First-principles data

wurtzite-stannite copper cadmium germanium sulfide in Pmn2_1, -1.6% uniaxial strain parallel to [001] | sX-LDA | calculated minimum direct energy gap: 1.842 eV; vs measured: unstrained Cu2CdGeS4 (orthorhombic wurtzite-like, Pmn21): band gap 2.05 eV (quoted from earlier experiment)
C6H8N2O2 in P2_1/c, 1.5 GPa | rVV10 | calculated minimum direct energy gap: 2.121 eV
Mg3GaN3 in P6_3/mmc | DFT-PBEsol | calculated minimum direct energy gap: 0.267 eV
Cd2Sn2SiO8 in C2/m, 5 GPa | HSE06@PBE | calculated minimum direct energy gap: 2.733 eV
CaK2Se2 in P-3m1 | DFT-r2SCAN | calculated minimum direct energy gap: 2.684 eV
TiZr2S5Se in Cm, (001) plane strained biaxially by -1.5% | LDA (VWN) | calculated minimum direct energy gap: 0.437 eV
C20H14N2S6 in P2_1/c, 4.5 GPa | DD-RSH-CAM | calculated minimum direct energy gap: 1.707 eV
MgCd3Te4 in I-42m, +1.5% biaxial strain in (110), no Poisson relaxation | DFT-HSE06 | calculated minimum direct energy gap: 1.774 eV | hole effective mass m_h* harmonically averaged over directions: 0.304 mₑ | total energy per atom referenced to zero strain: 3.752 meV/atom | mean in-plane stress (negative in compression): 1.261 GPa
AgAlTiSe4 in I-4 | HSE03 | calculated minimum direct energy gap: 2.131 eV
In4BP5 in I-4m2 | B3LYP | calculated minimum direct energy gap: 1.394 eV
o-hafnium(IV) oxide in Pca2_1, uniaxially strained by -2.25% along [001], zero transverse strain | optB88-vdW | calculated minimum direct energy gap: 4.676 eV; vs measured: unstrained HfO2 (monoclinic, P21/c): smallest direct gap 5.61 eV (powder, 300 K, diffuse reflectance)
Sn2Zn4SSe5 in Cm | DFT-HSE06 | calculated minimum direct energy gap: 2.332 eV
Al8C2S7O in Cm, -1.5% biaxial strain in the (010) plane | GLLB-SC | calculated minimum direct energy gap: 4.043 eV
NaNCO in Pm | r2SCAN50 | calculated minimum direct energy gap: 9.067 eV | optical transition energy (median): 11.83 eV
CsScZnF6 in P312 | DFT-HSE06 | calculated minimum direct energy gap: 7.944 eV
TeCl in P-1 | r2SCAN+SOC | calculated minimum direct energy gap: 1.111 eV